{"formula": "Mg3O2Te", "sg": "P-3m1", "xc": "revTPSS", "average volume per atom [A^3/atom]": 14.5}
{"formula": "ordered Cd0.5Zn0.5Te", "sg": "P3m1, #156", "xc": "bond-order (force field)", "average volume per atom [A^3/atom]": 30.7}
{"formula": "YGa2N3", "sg": "P-3m1, #164", "xc": "PBE", "average volume per atom [A^3/atom]": 11.4}
{"formula": "silica (SiO2)", "sg": "C2, #5", "case": "biaxially strained by -1% in the (001) plane", "xc": "non-SCC DFTB (tight binding)", "average volume per atom [A^3/atom]": 16.0, "measured": "unstrained SiO2 (P3121): volume 12.62 Å³/atom (diffraction)"}
{"formula": "K2Be2AsBi", "sg": "P-6m2", "xc": "PET-OMAD-S (machine-learned potential)", "average volume per atom [A^3/atom]": 25.5}
{"formula": "HfZrO3S", "sg": "Pmm2, #25", "xc": "PBEsol", "average volume per atom [A^3/atom]": 14.8}
{"formula": "CeTi2Ga2Sb", "sg": "P4mm, #99", "case": "at p = 2 GPa", "xc": "PBE", "average volume per atom [A^3/atom]": 21.0}
{"formula": "ordered Si0.5Sn0.5", "sg": "Pmma, #51", "xc": "optB86b-vdW", "average volume per atom [A^3/atom]": 27.1}
{"formula": "gold (Au)", "xc": "PBE", "average volume per atom [A^3/atom]": 18.1, "measured": "volume 16.96 Å³/atom (diffraction)"}
{"formula": "Li2TaNbO6", "sg": "R3, #146", "case": "[1-100] axis strained uniaxially by +3%", "xc": "PBEsol", "average volume per atom [A^3/atom]": 10.7}
{"formula": "ordered Al0.75In0.25As", "sg": "P-43m, #215", "xc": "MACE-MPA-0+D3(BJ) (machine-learned potential)", "average volume per atom [A^3/atom]": 24.0}
{"formula": "silver niobate (AgNbO3)", "sg": "R3c, #161", "xc": "PBE", "average volume per atom [A^3/atom]": 12.6, "measured": "AgNbO3 (Pbcm): volume 12.15 Å³/atom (292 K, diffraction)"}
{"formula": "CuSn3", "sg": "C2/m", "xc": "PBEsol", "average volume per atom [A^3/atom]": 22.6}
{"formula": "Sn2Sb2Se5", "sg": "Cm, #8", "case": "biaxially strained by +1.6% in the (001) plane", "xc": "PET-OMat-S (machine-learned potential)", "average volume per atom [A^3/atom]": 30.0}
{"formula": "NiSi", "sg": "Pmmn", "case": "+1.2% uniaxial strain along [010]", "xc": "PET-OMat-S (machine-learned potential)", "average volume per atom [A^3/atom]": 11.6, "measured": "unstrained NiSi (Pnma): volume 12.15 Å³/atom (diffraction)"}
{"formula": "ordered Cs0.75Rb1.25O", "sg": "Cm, #8", "case": "Cm atomic arrangement with 58% mixed pairs", "xc": "SevenNet-0 (machine-learned potential)", "remark": "doubtful: it relaxed to a cell whose proportions differ from the given one's by over 8%", "average volume per atom [A^3/atom]": 38.8}
{"formula": "V2NbN3", "sg": "P-6", "case": "+1.5% biaxial strain in the (0001) plane", "xc": "r2SCAN", "average volume per atom [A^3/atom]": 10.3}
{"formula": "GeSc2SeTe3", "sg": "Imm2, #44", "case": "[010] axis strained uniaxially by -3%", "xc": "LDA", "average volume per atom [A^3/atom]": 25.1}
{"formula": "Sn2LaNbO6", "sg": "Fm-3m, #225", "xc": "SevenNet-l3i5 (machine-learned potential)", "average volume per atom [A^3/atom]": 16.3}
{"formula": "Pt2Bi", "sg": "P4/nmm, #129", "case": "biaxially strained by +1% in the (100) plane", "xc": "PET-OMAD-S (machine-learned potential)", "average volume per atom [A^3/atom]": 19.2}
{"formula": "CsCl-type LiAg", "sg": "Pm-3m, #221", "xc": "PBE", "average volume per atom [A^3/atom]": 16.0, "measured": "volume 15.90 Å³/atom (diffraction)"}
{"formula": "RbLaCuO3", "sg": "Imm2", "case": "at 8 GPa", "xc": "MACE-MPA-0 (machine-learned potential)", "average volume per atom [A^3/atom]": 14.8}
{"formula": "Hf2Cu", "sg": "Fd-3m, #227", "xc": "SevenNet-l3i5 (machine-learned potential)", "average volume per atom [A^3/atom]": 21.6, "measured": "Hf2Cu (I4/mmm): volume 18.64 Å³/atom (diffraction)"}
{"formula": "ordered Sn0.125Si0.875", "sg": "Pm, #6", "xc": "GFN1-xTB (tight binding)", "average volume per atom [A^3/atom]": 23.0}